Simulation summary

Q: What does MACE-MPA-0 (machine-learned potential) give for the scandium calcium tantalum oxide ScCa₂TaO₆ [P4/mmm, no. 123]?
A: The energy of formation is -3.20 eV/atom.

Experimentally, C14H9I (Pnma) has a volume of 11.48 Å³/atom (293 K, diffraction).
Task: estimate the HSE06+D3(BJ) result for C₁₄H₉I [Pnma, no. 62].
Answer: volume 11.1 Å³/atom

Task: estimate the MACE-MPA-0 (machine-learned potential) result for intermetallic Hf₄WIn₃ [P4/mmm, no. 123].
Answer: volume 21.1 Å³/atom

Q: What does LDA give for the chromium vanadium tungsten nitride CrV₂WN₄ [P-6m2, no. 187]?
A: The volume is 8.6 Å³/atom.